Calculated properties

| Crystal | Symmetry | Case | experiment | Functional | Remark | Result |
|---|---|---|---|---|---|---|
| Ca2HgTh3N4 | R-3m | - | - | r²SCAN | - | magnetic moment 0.00 μB per atom |
| PrMgGa | P-62m | (11-21) face | - | r²SCAN | - | surface energy 1.05 J/m² |
| MgMoO3 | P-1 | (111) face | - | r²SCAN | - | ionization energy 2.60 eV |
| frohbergite (FeTe2) | - | (010) face, ISPIN = 1 | - | r2SCAN+rVV10 | - | surface energy 1.19 J/m² |
| SmGa2Al2 | I4/mmm | - | - | r²SCAN | 4f moments left out | magnetic moment 0.00 μB per atom |
| diamond NV⁻ colour centre with silicon in both cap and side positions and strain components of +2%, −2% and −1.5% | - | - | - | Our DFT code (PBE, 216 sites) | - | zero-field splitting D 2283 MHz; rhombic splitting E 24.2 MHz; dipolar coupling b of ¹³C at C1 22.8 MHz |
| cation-first MgSe-on-In2PAs heterojunction at a strain of +0.5% | - | - | - | GGA-PBEsol | - | size of the barrier's strain 1.27 % |
| CsCdPO4 | I-4 | - | CsCdPO4 (P21): volume 17.27 Å³/atom (100 K, diffraction) | r2SCAN+rVV10 | - | volume 20.0 Å³ per atom |
| Si2(CN2)N2 | Aea2 | - | - | r²SCAN | - | magnetic moment 0.00 μB per atom |
| defect complex of a threefold-coordinated vacancy with adjacent titanium and scandium impurities in HfO2 at Δμ(O) = −4.15 eV | - | - | - | VASP (PBEsol, Makov-Payne) | - | depth of the first electron 1.17 eV; relaxation energy of the first electron 0.907 eV; binding energy 1.42 eV |
| HfNBr | Pmmn | (001) face | - | r2SCAN+rVV10 | - | ionization energy 6.39 eV |
| CaRh3B2 | P6/mmm | - | - | r²SCAN | - | magnetic moment 0.00 μB per atom |
| BaPoO3 | Pna21 | - | - | r²SCAN | - | formation energy -1.97 eV per atom |
| Ba3Nb8O13 | Pmmm | - | - | r2SCAN+rVV10 | - | volume 13.4 Å³ per atom |
| LiPbF3 | Amm2 | - | - | r²SCAN | - | formation energy -2.79 eV per atom |
| Tl3AsS4 | R3m | - | Tl3AsS4 (Pnma): band gap 1.8 eV | HSE | - | theoretical least direct gap 2.24 eV |